Compound; Symmetry; Case; Method; V/N [A^3/atom]; experiment
RhAl5; Amm2; +3% uniaxial strain along [010]; MACE-MPA-0 (machine-learned potential); 15.2; -
InAlAsSb; P3m1; -; PET-MAD-S 1.6 (machine-learned potential); 28.6; -
orthorhombic silica (SiO2); Pna21, #33; +1.5% (001) biaxial strain; GGA-PBE; 15.9; unstrained SiO2 (P3121): volume = 12.58 Å³/atom (diffraction)
orthorhombic Mo3S6Se2W; Pmm2, #25; -; r2SCAN+D3(BJ); 18.6; -
NaPb2O6I; Fm-3m; -; MACE-MPA-0 (machine-learned potential); 14.2; -
cubic Cu2MgO4; Fd-3m, #227; -; GGA-PBE; 10.7; -
WMoSSe3; P3m1; -; rev-vdW-DF2; 19.8; -
orthorhombic AlAsBiP; Pmm2, #25; -; SevenNet-l3i5 (machine-learned potential); 28.2; -